Calculated properties

ordered TaW0.5Mo0.5C2 [Pmm2], in the Ta2WMoN4 lattice / r2SCAN meta-GGA / phonon-limited resistivity at 300 K: 61.3 μΩ cm
YGe2TaO8 [I-4m2] / r2SCAN meta-GGA / lowest optical phonon at the zone centre (negative if imaginary): 90.49 cm⁻¹ / mean electronic relative permittivity: 4.156 / long-wavelength refractive index (mean over directions): 2.039 / birefringence (extraordinary less ordinary index): 0.132
Ag2CuTaTe4 [P-42m] / r2SCAN+D3(BJ)-ATM / energy of formation: -0.26 eV/atom
Sc2Ru2Al [Immm], biaxially strained by +1.6% in the (001) plane, cell otherwise fixed / OFR2 / calculated band gap: 0.00 eV
Y2ZnAlC [P4/mmm] / DFT (PBEsol) / lowest optical phonon at the zone centre (negative if imaginary): -56.57 cm⁻¹
MgTiAuPd [F-43m] / r2SCAN meta-GGA / density: 9.528 g/cm³ / mean distance to the nearest neighbour: 2.770 Å / lattice constant a: 6.397 Å / mean distance from the Pd site to its 8 nearest neighbours: 2.770 Å
Pb7SnS8 [Fm-3m] / DFT (PBEsol) (remark: without LO-TO splitting) / top optical phonon: 237 cm-1
LaYGa2Zn2 [P-3m1] / HSE06 hybrid DFT / calculated band gap: 0.00 eV
CsK2InCl6 [R3] / PET-MAD-S 1.6+D3(BJ) (machine-learned potential) / shear modulus (Hill average): 3.58 GPa / Young's modulus (Hill average): 10.05 GPa / elastic constant C11: 24.06 GPa / elastic constant C12: 18.65 GPa / elastic constant C13: 14.14 GPa / elastic constant C33: 18.15 GPa
Ta2Nb3V [R-3m] / DFT (PBEsol) / bulk modulus: 197 GPa
SrCuTeF [P4/nmm], +2.4% [100] uniaxial strain / DFT-LDA / energy relative to the unstrained cell: 2.922 meV/atom / uniaxial stress, positive in tension: 2.136 GPa
HfZrNbN2 [R3m] / r2SCAN+SOC / volume: 13.5 Å³/atom
ordered In0.5Al0.5P0.25Sb0.75 [P-4m2] / DFT (PBEsol) / elastic constant C13: 40.88 GPa / elastic constant C33: 78.16 GPa / elastic constant C44: 34.23 GPa / Poisson's ratio (Hill average): 0.283 / Vickers hardness (empirical estimate): 4.074 GPa / longitudinal speed of sound in a polycrystal: 4.321 km/s
CsLiCdO2 [P3m1] / MACE-MPA-0 (machine-learned potential) / bulk modulus: 52 GPa
ordered In0.2Al0.8As0.6P0.4 [Imm2] / TASK / hole mass (harmonic mean over directions): 0.359 m_e
Rb2CuAuO4 [Amm2] / HSE06 hybrid DFT / lowest optical phonon at the zone centre (negative if imaginary): 56.52 cm⁻¹
HfPdCuGa2 [I-4m2] / DFT-LDA / density of states within about 0.2 eV of the Fermi level: 0.665 states/eV per atom
Ti3STe5 [P3m1] / r2SCAN+rVV10 / elastic constant C33: 33.82 GPa / elastic constant C44: 12.66 GPa / Poisson's ratio (Hill average): 0.230
ScZr3N4 [Cmmm] / r2SCAN meta-GGA / energy of formation: -2.03 eV/atom
ZrHf2W [P4/mmm] / DFT-LDA / density of states within about 0.2 eV of the Fermi level: 1.426 states/eV per atom / mean Fermi velocity: 3.790 10⁵ m/s
LaPt3B [P4mm] / r2SCAN+D3(BJ)-ATM / volume: 16.6 Å³/atom
ordered Hg0.25Zn0.75S0.5Se0.5 [Amm2] / DD-RSH-CAM / calculated smallest direct gap: 1.991 eV
Pd4Sn [Cmmm] / DFT (PBEsol) (remark: without LO-TO splitting) / top optical phonon: 218 cm-1
MgSiO3 post-perovskite [Cmcm], +1% uniaxial strain along [010] / DFT (PBEsol) (remark: without LO-TO splitting) / top optical phonon: 802 cm-1; vs lab value: unstrained MgSiO3 (R-3): highest zone-centre phonon = 802 cm⁻¹ (powder, 293 K, Raman spectroscopy)